formula  symmetry  case  measured  method  volume [A^3/atom]
ScS  P6₃/mmc, No. 194  -  ScS (Fm-3m): volume = 17.23 Å³/atom (diffraction)  DFT-PBEsol  17
In6AlP3As4  R3m  at 2 GPa  -  DFT-PBEsol  20
HfW3Se5Te3  P3m1  -  -  DFT (LDA)  22
SnGeP₂  I-42d, No. 122  -  -  DFT-PBEsol  22
Ga₄NSb₃  P3m1, No. 156  -  -  PET-OMAD-S (machine-learned potential)  24
NbNi3  Pmmn  -1% uniaxial strain along [100]  unstrained NbNi3 (Pmmn): volume = 12.44 Å³/atom (diffraction)  DFT-HSE06  12
CaRuC  P4/nmm  -  -  PET-OMat-S (machine-learned potential)  19
K₂AuAgTe₂  C2/m, No. 12  -  -  PET-OMat-S (machine-learned potential)  40
Fe8Rh3Pt2Ni3  Amm2  -  -  DFT-PBEsol  12
C₄H₆  C2/m, No. 12  -  -  DFT (LDA)  8
Pb₃Mg₂S₄Se  R3m, No. 160  -  -  DFT-PBEsol  23
Ge2SeTe  Pmn21  -  -  vdW-DF3-opt1  25
ZrSnTe₁₀  Amm2, No. 38  at 6 GPa  -  r²SCAN+rVV10  29
Ni₂AuAgSn₄  P2/m, No. 10  -  -  DFT (LDA)  19
FeCo₄AgGa₂  P4/mmm, No. 123  -  -  DFT-PBEsol  12
GaAl3AsSb3  P3m1  +1% biaxial strain in the (10-10) plane  -  PET-OMAD-S (machine-learned potential)  28
Tl₂HgSnS₄  C2, No. 5  -  -  MACE-MPA-0 (machine-learned potential)  29
Pb₇S₃Se₃Te  R3m, No. 160  -2% biaxial strain in the (0001) plane  -  SevenNet-0 (machine-learned potential)  29
bismuthinite (Bi₂S₃)  -  -2% uniaxial strain along [001]  unstrained Bi2S3 (Pnma): volume = 25.35 Å³/atom (diffraction)  r²SCAN+D3(BJ)  25
reidite (ZrSiO₄)  -  at 12 GPa  ZrSiO4 (I41/a) at ambient pressure: volume = 10.09 Å³/atom (diffraction)  rigid-ion Morse (force field)  10
Ti₂Pt₂InSb  I-42d, No. 122  -1.2% biaxial strain in the (001) plane  -  MACE-MPA-0 (machine-learned potential)  20
PdPt4  C2/m  -  -  EAM (force field)  15
C₁₄H₂₀CuF₁₂N₂O₂  P2/c, No. 13  at 1.5 GPa  C14H20CuF12N2O2 (P2/c) at ambient pressure: volume = 10.31 Å³/atom (295 K, diffraction)  SevenNet-0+D3(BJ) (machine-learned potential)  9
Hf2Zr3Se4Te6  Cm  -1.5% uniaxial strain along [100]  -  r²SCAN+D3(BJ)  29
Zn₂SnHfO₆  R3, No. 146  -  -  SevenNet-l3i5 (machine-learned potential)  12
CsKGa₂Pb₂  P4mm, No. 99  -  -  DFT-PBEsol  34
Ti₅Ru₄Al  P4/mmm, No. 123  -  -  DFT-HSE06  15
C4H10F4GeS2  P21/c  at 6 GPa  C4H10F4GeS2 (P21/c) at ambient pressure: volume = 10.28 Å³/atom (120 K, diffraction)  HSE06+D3(BJ)  8
PdNiSn₆  P-1, No. 2  -  -  DFT-HSE06  24
PtNi₂In  I-4m2, No. 119  -  -  MS-PBEl  14
YUO₄  P4/mmm, No. 123  +1.6% biaxial strain in the (001) plane  -  DFT-r2SCAN  13
CoPd₇  Fm-3m, No. 225  -  -  DFT-HSE06  15